Calculated properties

La₆NbO₁₂ (#148), Se_{O} (next to 4 La), with 8.33% selenium; HSE06; DOS near EF (about ±0.4 eV) 0.135 states/eV per atom
Sc₄HfAl₂(0001) surface (#166), film thickness 14.5 Å; MS1; DOS near EF (about ±0.2 eV) 1.134 states/eV per atom
LaCo2Ga5 (Immm), (100) surface, 7.9 Å film; HSE06; DOS near EF (about ±0.2 eV) 0.539 states/eV per atom
Hf₅Si₃ (#193), Sb_{Hf} (15-fold site), site fraction 1/20; AM05; DOS near EF (about ±0.4 eV) 0.572 states/eV per atom
HfTi₂Al₂, film, in (100) orientation,, thickness t ≈ 7 Å (ordered-cell indices), Ga substitution at the outermost Al sites; HSE06; calculated electronic band gap 0.00 eV
antifluorite dipotassium polonide; HSE12; calculated lowest direct bandgap 2.549 eV
AgCuCdSiSe₄ (#82), Bi_{Cd}, site fraction 1/4; r2SCAN; a 5.976 Å; cell parameter along the c axis 10.93 Å; doped-site bond distance d_avg, averaged over the 4 nearest neighbours 2.854 Å; relative change in mean atomic volume 1.915 %
Rb₃Na₂AuSb₂(112̄0) surface (#166), film thickness 11.5 Å; PET-MAD-S 1.6 (machine-learned potential); surface formation energy 0.36 J/m²
Ga₄AlN₅ (#44); HISS; calculated width of the largest electronic gap close to EF 4.447 eV; calculated electronic gap between occupied and empty levels 4.447 eV; vs experiment: Al0.2Ga0.8N (alloy, wurtzite, P63mc): band gap 3.88 eV (film, 295 K, optical transmission)
NiAgCu₂Al₆(112̄0) surface (#156), film thickness 6.2 Å; r2SCAN+rVV10; surface formation energy 1.39 J/m²
Ir3Co4 (R-3m), (11-20) surface, 5.2 Å film; PBEsol; DOS near EF (about ±0.2 eV) 1.394 states/eV per atom; spin polarisation in the vicinity of the Fermi level -20.31 %; maximum site-projected spin moment 1.896 μ_B
TiCoCuSn (#216), As_{Sn}, site fraction 1/8; PBEsol (remark: doubtful: the moment doesn't fit the electron count, so bands are partly filled on this k-mesh); calculated electronic gap between occupied and empty levels 0.000 eV
Pt2SeS (P4/mmm); SevenNet-l3i5 (machine-learned potential); K0 138 GPa
LaCo₂P₂(100) surface (#129), film thickness 4.0 Å; HSE06 (remark: doubtful); E_vac − EF 3.02 eV
BaPdSb₂ (#11), neutral V_{Pd}, 32-site supercell, all Δμ = 0 relative to the elemental phases; optB88-vdW; E_f 0.89 eV
Hf₂PtSe₄S₂ (#8); HSE06+D3; calculated electronic band gap 1.54 eV
cubic BaOsO₃, neutral V_{Os}, simulation box of 35 atoms; r2SCAN; DOS near EF (about ±0.4 eV) 0.311 states/eV per atom; spin polarisation in the vicinity of the Fermi level 21.85 %; total spin magnetic moment of the cell 13.96 μ_B; maximum site-projected spin moment 1.117 μ_B
MgCu2Se2 (R-3m); HSE06; average volume per atom 18.3 A^3/atom
AgIn5 (Cmmm); PBEsol; softest optical mode frequency at q = 0 (negative if unstable) 32.87 cm⁻¹
La2AuP2O (C2/m), (110) surface, 8.0 Å film; MS1; calculated lowest direct bandgap 0.672 eV
Hf4CuZn3 (P4/mmm), neutral Cu-on-Hf antisite (14-fold site), 32-atom cell; vdW-DF2; DOS near EF (about ±0.4 eV) 0.726 states/eV per atom
monoclinic yttrium sesquioxide; PBEsol; average volume per atom 13.5 A^3/atom; vs experiment: Y2O3 (Ia-3): volume 14.81 Å³/atom (diffraction)
Zr₂TiPtS₈ (#10); MACE-MPA-0+D3(BJ) (machine-learned potential); ΔHf -1.21 eV per atom
In₅GaAs₅Sb (#8), neutral V_{As} (site 5 of 5), simulation box of 36 atoms; HSE06; calculated width of the largest electronic gap close to EF 0.624 eV; calculated electronic gap between occupied and empty levels 0.000 eV
BaPbHf2O6 (Amm2), Nb substituting for Hf, 1 in 6; r2SCAN+rVV10 (remark: doubtful: it includes the strain energy of another functional's geometry); energy of substitution 3.40 eV
Rb₂Po₃ (#9), neutral V_{Rb} (site 1 of 2), 30-site supercell, μ_Rb at the Rb-rich limit; LDA (remark: doubtful: it includes the strain energy of another functional's geometry); E_f 2.59 eV
Cu₃Sn₂Bi(101̄0) surface (#194), film thickness 10.9 Å; PBEsol (remark: doubtful); DOS near EF (about ±0.2 eV) 0.368 states/eV per atom
Ca₂Pd₂Bi(100) surface (#127), film thickness 11.6 Å; rev-vdW-DF2; E_vac − EF 3.18 eV
Ca₂Au₃Al₄Si₂ (#65); MACE-MPA-0 (machine-learned potential); softest optical mode frequency at q = 0 (negative if unstable) 53.14 cm⁻¹
YZnSn (#194), Bi_{Sn}, site fraction 1/12; LDA (remark: doubtful: it includes the strain energy of another functional's geometry); energy of substitution 0.39 eV
Ag₃Cu, film, in (110) orientation,, thickness ≈ 8 Å, indexed as {100} in the underlying cubic cell, Zn substituted for the outermost Ag; N12 (remark: doubtful); E_vac − EF 3.88 eV
grossite monocalcium dialuminate, Lu_{Ca}, site fraction 1/4; r2SCAN; a 12.86 Å; cell parameter along the b axis 8.873 Å; cell parameter along the c axis 5.441 Å; doped-site bond distance d_avg, averaged over the 5 nearest neighbours 2.275 Å; relative change in mean atomic volume -0.144 %